Computed values

formula  symmetry  case  lab value  theory  remark  result
Fe2Co3Ni3B4  Amm2  -  -  r2SCAN meta-GGA  -  electronic DOS in a window of about ±0.4 eV centered on the Fermi energy 0.621 states/eV per atom; spin polarization near E_F -52.42 %; max. atomic spin moment m_s 2.582 μB
Mg2Rh  P-62m  (10-10)-oriented surface, t_film = 12.9 Å  -  HSE06 hybrid DFT  -  work function φ 3.64 eV
Ir4Zn5  I4/mmm  (110)-oriented surface, t_film = 16.9 Å  -  PET-OMat-S (machine-learned potential)  -  surface energy σ 2.01 J/m²
Rh4CuAl5  P4/mmm  -  -  optB88-vdW  -  electronic DOS in a window of about ±0.2 eV centered on the Fermi energy 0.241 states/eV per atom
CsGeSb  Cmc21  -  -  HSE06 hybrid DFT  -  lattice parameter along the a axis 4.243 angstrom; b-axis length 7.323 angstrom; c lattice constant 14.06 angstrom; mass per unit volume 4.977 g/cm^3; mean NN distance 3.076 angstrom; average nearest-neighbor distance around Ge (CN = 3) 2.758 angstrom
SrZn3Ga2  P6/mmm  neutral Sr vacancy, 36 atoms/cell  -  r2SCAN meta-GGA  -  electronic DOS in a window of about ±0.4 eV centered on the Fermi energy 0.311 states/eV per atom
Zr2N2O  C2/m  (001)-oriented surface, t_film = 12.2 Å  -  DFT-LDA  -  ionization energy 5.75 eV
Mn2FeGaC  P2/m  N substituting for C, 1 in 6  -  r2SCAN meta-GGA  -  electronic DOS in a window of about ±0.4 eV centered on the Fermi energy 0.463 states/eV per atom; spin polarization near E_F -29.80 %; total spin moment per cell 51.4 μB; max. atomic spin moment m_s 3.188 μB
TaPd6Cu5  Cmmm  (010) surface, 11.8 Å film  -  DFT (PBEsol)  -  surface energy σ 1.75 J/m²
Ba2MnS3  Pnma  -  ordered moment = 3.38 μB (orthorhombic Pnma, single crystal, for Mn, 4 K, single-crystal neutron diffraction)  r2SCAN meta-GGA  not the ground state  max. atomic spin moment m_s 4.296 μB
ScAsTe  P4/nmm  (100)-oriented surface, t_film = 3.9 Å  -  PET-MAD-S 1.6 (machine-learned potential)  -  surface energy σ 0.38 J/m²
Ag2TlAlS4  I-4  Al-site Si, 1 out of 4  -  HSE06 hybrid DFT  -  theoretical largest E_g near the Fermi energy 1.335 eV
In5N2P3  Cm  (010)-oriented surface, t_film = 7.8 Å  -  HSE06 hybrid DFT  -  conduction band minimum below the vacuum level 4.12 eV
ScNbGe  P4/nmm  (001)-oriented surface, t_film = 7.4 Å  -  r2SCAN+SOC  -  surface energy σ 1.14 J/m²
Cu2HfSeS2  P21/m  -  -  HSE06 hybrid DFT  -  energy at which optical absorption first reaches 10 per micrometre 2.657 eV; reflectance (589 nm) 28.30 %; 589 nm refractive index 3.263; extinction coefficient at 589 nm 0.172; 193 nm refractive index 2.064; extinction coefficient at 193 nm 1.357
InAl2NAs2  Cm  (010)-oriented surface, t_film = 5.6 Å  -  MS-PBEl  -  conduction band minimum below the vacuum level 4.24 eV
MgPb2S3  P-3m1  (10-10) surface, 13.8 Å film  -  HISS  -  ionization energy 5.29 eV
GaAl6P3As4  P-1  neutral P vacancy (site 2 of 2), 28-atom cell, from the pure elements  -  HSE06 hybrid DFT  doubtful: it includes the strain energy of another functional's geometry  ΔE_f 0.50 eV
In3Al2AsSb4  I-4m2  (100)-oriented surface, t_film = 6.7 Å  -  HSE06 hybrid DFT  -  theoretical E_g^dir 0.855 eV
CaMg2MnSe4  Fmmm  neutral Mn vacancy, 32-atom cell  -  r2SCAN meta-GGA  -  total spin moment per cell 3 μB; max. atomic spin moment m_s 4.492 μB
Y5RuCu4  P4/mmm  -  -  r2SCAN meta-GGA  -  cell volume per atom 20.5 Å³ per atom
Ti4Pd3Pt  Fmm2  -  -  DFT (PBEsol)  -  formation energy per atom -0.67 eV atom⁻¹
SiN2  Pa-3  Si-site Pt, 1 out of 8  -  LAK  doubtful: it includes the strain energy of another functional's geometry  substitution energy E_sub 4.17 eV
Zr4GaSi  P4/mcc  -  -  SevenNet-0 (machine-learned potential)  without LO-TO splitting  highest phonon wavenumber at q = 0 (without LO–TO splitting) 330 cm-1